Calculated properties

With LDA, we obtain for AgAuS2 (space group C2/m) (+2.25% biaxial strain in (010), no Poisson relaxation) a density of states N(E) averaged over approximately EF ± 0.2 eV of 0.115 states/eV per atom.

Calculations on BaSrZrTiO6 (space group F-43m) (+3% strain applied along the [001] axis) with rev-vdW-DF2 (remark: doubtful) yield a mh* (harmonic average over directions) of 1.227 mₑ.

With r²SCAN, we obtain for GeSe2 (space group Fdd2) (+5.4% shear strain between [100] and [010]) a CBM effective mass of 0.81 mₑ.

With PET-OMat-S (machine-learned potential), we obtain for ZrRh8 (space group I4/mmm) an elastic tensor component C44 of 143.0 GPa, a Poisson's ratio (Hill) of 0.286, a longitudinal sound speed in the polycrystalline material of 5.674 km s⁻¹, a S-wave velocity of the polycrystalline material of 3.104 km s⁻¹ and an elastic-constant Debye temperature TD of 420.1 K.

With r²SCAN+SOC, we obtain for HfZr2CoNi2Al3 (space group Amm2) (+2% biaxial strain in the (001) plane) a volume of 16 Å3/atom.

With HSE, we obtain for In2TiF6 (space group P-3m1) (under uniaxial strain of +2.4% in the [1-100] direction, other dimensions fixed) a calculated lowest direct bandgap of 3.673 eV, a strain-induced change in total energy of -0.437 meV/atom and a uniaxial stress (+ tensile, − compressive) of 0.111 GPa.

With r²SCAN+rVV10, we obtain for MoO3 (space group Cmcm) a maximum first-shell Mo–neighbour separation r_max of 1.669 Å.

Calculations on FePdP (space group P4/nmm) with r²SCAN+SOC yield a density of states N(E) averaged over approximately EF ± 0.2 eV of 0.571 states/eV per atom, a largest on-site spin moment of 1.048 μ_B and a maximum magnitude of the site-projected orbital moment of 0.015 μ_B.

Calculations on FeIrNiAl (space group Pmmm) with GGA-PBEsol yield a magnetic moment of 0.9 Bohr magnetons per atom.

With PET-MAD-S 1.6 (machine-learned potential), we obtain for BaAgF6 (space group C2/m) a ΔHf of -2.3 eV per atom.

With r²SCAN, we obtain for In2Si2O7 (space group P21/m) a CBM effective mass of 0.35 mₑ.

Calculations on Li2Al2SeS3 (space group Fmm2) (ordered, space group P1, 67% unlike pairs) with SG4 (remark: doubtful: it includes the strain energy of another functional's geometry) yield an E − E(C2 ordering) of 20.48 meV/atom.

With r²SCAN, we obtain for MnIn2Al6 (space group P-62c) a density of states N(E) averaged over approximately EF ± 0.4 eV of 0.379 states/eV per atom, a degree of spin polarisation around EF of -4.49 % and a largest on-site spin moment of 3.574 μ_B.

Calculations on Bi3S4 (space group R-3m) (+1.6% biaxial strain in the (0001) plane) with r²SCAN+D3(BJ) yield a relative change in the (0001) interplanar spacing of -2.266 %.

With GGA-PBEsol, we obtain for wolframite-type NiMoO4 (-3% isotropic strain within the (001) plane) a largest on-site spin moment of 1.392 μ_B, a strain-induced change in total energy of 17.40 meV/atom and a mean biaxial stress (tension positive) of -9.065 GPa. When unstrained NiMoO4 (C2/m) is measured, the ordered moment is 1.62 μB (for Ni, 1.5 K, neutron powder diffraction).

With r²SCAN+D3(BJ), we obtain for C16H10ZnN4O2 (space group P-1) (remark: doubtful: it relaxed to a cell whose proportions differ from the given one's by over 8%) a CBM effective mass of 6.36 mₑ.

Calculations on MgLiCuSiSTe3 (space group P1) with GW (G₀W₀@r²SCAN) yield a strong-absorption edge at α = 10 × 10⁴ cm⁻¹ of 2.781 eV, a R at 589 nm of 23.04 %, a RI at 589 nm of 2.846, an extinction coefficient at 589 nm of 0.004, a RI at 193 nm of 2.320 and an extinction coefficient at 193 nm of 1.869.

With HSE12, we obtain for Ag8In3Sn (space group R3m) (+3% strain applied along the [0001] axis) a calculated energy gap of 0.0 eV.

Calculations on BaMg2Si2O7 (space group C2/c) (+3% isotropic strain within the (001) plane) with rigid-ion Morse (force field) yield a volume of 14 Å3/atom. Experimentally, unstrained BaMg2Si2O7 (C2/c) has a volume of 13.19 Å³/atom (diffraction).

Calculations on Mn5Fe (space group Amm2) with MACE-MPA-0 (machine-learned potential) yield a volume of 11 Å3/atom.

Calculations on In2Ga3P5 (space group Cm) (+1.2% uniaxial strain along [010]) with vdW-DF-cx yield a calculated energy gap of 1.2 eV. Experimentally, Ga0.6In0.4P (alloy, F-43m) has a band gap of 1.85 eV (approximate; 30-35 nm film made by In ion implantation of GaP(111) and annealing).

Calculations on Cs2AgBiBr6 double perovskite (+2.4% biaxial strain in (001), no Poisson relaxation) with GGA-PBEsol yield a CBM effective mass of 0.28 mₑ.

With r²SCAN, we obtain for LaFe2Sn (space group P63/mmc) (remark: doubtful) an elastic tensor component C44 of 23.05 GPa, an orbital magnetic moment of the most magnetic element of 0.072 μ_B, a Poisson's ratio (Hill) of 0.310, a longitudinal sound speed in the polycrystalline material of 4.060 km s⁻¹, a S-wave velocity of the polycrystalline material of 2.130 km s⁻¹ and an elastic-constant Debye temperature TD of 252.5 K.

With GGA-PBEsol, we obtain for Ti6GaSi (space group P-6m2) a R at 589 nm of 56.62 %, a RI at 589 nm of 3.345, an extinction coefficient at 589 nm of 3.459, a RI at 193 nm of 1.743 and an extinction coefficient at 193 nm of 2.484.

Calculations on SrCuSeF (space group P4/nmm) with LDA (remark: doubtful) yield a mh* (harmonic average over directions) of 0.580 mₑ.

With MACE-MPA-0 (machine-learned potential), we obtain for ZrAgSi (space group I4/mmm) a ΔHf of -0.5 eV per atom.

Calculations on SnS2 (space group Fd-3m) (sheared by +3.6% between the [001] and [110] axes) with GGA-PBEsol yield a mh* (harmonic average over directions) of 0.764 mₑ, a strain-induced change in total energy of 3.255 meV/atom and a shear stress of 1.252 GPa.

With rev-vdW-DF2, we obtain for MoVSSe3 (space group P3m1) a volume of 19 Å3/atom.

With r²SCAN+rVV10, we obtain for SrPt2GaAl (space group I-4m2) a density of states N(E) averaged over approximately EF ± 0.2 eV of 0.439 states/eV per atom.

Calculations on Ru2Co5Ni (space group I4/mmm) with LDA (remark: without LO-TO splitting) yield a highest-frequency Γ mode without LO–TO splitting of 298 cm^-1.

With MACE-MPA-0 (machine-learned potential), we obtain for CeRuBiO (space group P4/nmm) a Voigt–Reuss–Hill shear modulus of 46.46 GPa, a VRH Young's modulus of 120.7 GPa, an elastic tensor component C11 of 156.0 GPa, an elastic tensor component C12 of 86.73 GPa, an elastic tensor component C13 of 78.71 GPa and an elastic tensor component C33 of 114.8 GPa.

Calculations on VO2 (space group Pnnm) (on the lattice of MnO2) with GGA-PBEsol yield an average distance from each atom to its closest neighbor of 1.854 Å and an average V-site bond length (6 nearest neighbors) of 1.877 Å.